Q: What does HSE give for takedaite (tricalcium borate)?
A: The computed band-gap energy is 6.75 eV.

Task: estimate the r²SCAN result for Ba₃Sc₂S₆ (space group R3̄c, no. 167).
Answer: total magnetic moment per atom 0.00 μ_B/atom

Q: What does r²SCAN give for ScZrTc₄ (space group P6₃mc, no. 186)?
A: The density ρ is 8.66 g/cc, the formation energy ΔE_cp relative to the most competing phases is -3 meV/atom, the cohesive energy (E_coh) is 6.14 eV per atom and the DOS at E_F is 0.97 per eV per atom.

Task: estimate the an optimally tuned hybrid (PBE-based, with a spin-orbit correction) result for MoO3 (space group Amm2).
Answer: computed energy difference ΔE_g between the smallest direct and fundamental band gaps using the optimally tuned (OT) hybrid 1.05 eV

Q: What does r²SCAN give for RbBa₄Zr₄N₈F (space group P4/nmm, no. 129)?
A: The shear elastic modulus is 34 GPa and the modulus of elasticity is 90 GPa.

Q: What does r²SCAN+rVV10 give for Ba₂HfTe₂Se₂ (space group Pbam, no. 55)?
A: The density ρ is 6.05 g/cc and the cohesive energy (E_coh) is 4.91 eV per atom.

Q: What does r²SCAN give for Be₂Si₉S₂₀(1 0 0) surface (space group I4̄2m, no. 121)?
A: The valence band maximum below the vacuum level is 6.38 eV.

Q: What does r²SCAN+rVV10 give for Cs2ZrO3 (space group Cmcm)?
A: The ΔE_f is -2.73 eV per atom.

Task: estimate the r²SCAN result for NaMg₂AlSe₄ (space group Pmn2₁, no. 31).
Answer: ion-clamped dielectric constant 4.18, lowest Γ-point optical vibrational wavenumber 49 cm^-1, highest phonon frequency at Γ with the non-analytical term correction 397 cm^-1 and average frequency of the IR-active modes 245 cm^-1

Task: estimate the r²SCAN+U result for CaV₄O₁₀ (space group Pmm2, no. 25).
Answer: density ρ 3.45 g/cc and formation energy ΔE_cp relative to the most competing phases 39 meV/atom

Task: estimate the Boltzmann equation in r²SCAN+U result for FeAl(BO₃)₂ (space group R3̄, no. 148) (temperature: 300, grain: 20).
Answer: average phonon linewidth-to-frequency ratio at room temperature from the Boltzmann transport equation with r2SCAN+U 0.78 % and κ_C/(κ_P + κ_C) at room temperature (r2SCAN+U phonon BTE) 1.44 %

Q: What does r²SCAN+rVV10 give for Cs₂AgVSe₄ (space group Ibam, no. 72)?
A: The volume per atom is 31.7 Å³ per atom.

Task: estimate the r²SCAN result for Sr₃GeN₂(2 0 1) surface (space group P4/mbm, no. 127).
Answer: work function φ 1.98 eV

Q: What does r²SCAN give for TlBaLaSi₃O₉ (space group Cc, no. 9)?
A: The volume per atom is 16.2 Å³ per atom.

Q: What does r²SCAN give for AlSnF₅ (space group P2₁2₁2₁, no. 19) (remark: without LO-TO splitting)?
A: The highest-frequency Γ mode without LO–TO splitting is 722 cm^-1.

Q: What does r²SCAN give for YPd₃Se₄ (space group Pm3̄n, no. 223)?
A: The density ρ is 7.04 g/cc, the formation energy ΔE_cp relative to the most competing phases is 41 meV/atom, the cohesive energy (E_coh) is 4.21 eV per atom and the DOS at E_F is 0.39 per eV per atom.

Experiment gives BaMgF4 (Cmc21) an optical gap of 9.5 eV (absorption onset from transmission and excitation spectra).
Q: What does HSE give for BaMgF₄ (barium magnesium tetrafluoride) (space group Cmc2₁, no. 36)?
A: The computed band-gap energy is 9.32 eV.

Task: estimate the HSE result for RbNaAl₂(CN₂)₄ (space group P2₁2₁2, no. 18).
Answer: computed band-gap energy 4.57 eV

Task: estimate the BEEF-vdW result for AlTiTaO6 (space group P42nm).
Answer: density ρ 6.11 g/cc

Task: estimate the r²SCAN+rVV10 result for NdSe₂ (neodymium diselenide) (space group P2₁/c, no. 14) (remark: without LO-TO splitting).
Answer: highest-frequency Γ mode without LO–TO splitting 209 cm^-1

Task: estimate the HSE result for InC₃Te (space group P6̄m2, no. 187).
Answer: computed minimum direct energy gap 0.11 eV

Q: What does r²SCAN+rVV10 give for CdGa₄As₂Se₄ (space group C222, no. 21)?
A: The ΔE_f is -0.61 eV per atom.

Task: estimate the r²SCAN result for Co₃RuBe₁₆Al₃Si (space group R3m, no. 160).
Answer: density ρ 4.19 g/cc, formation energy ΔE_cp relative to the most competing phases 1 meV/atom and cohesive energy (E_coh) 4.37 eV per atom

Task: estimate the HSE result for MgAl₂GeAs₄ (space group Pmn2₁, no. 31).
Answer: computed band-gap energy 1.68 eV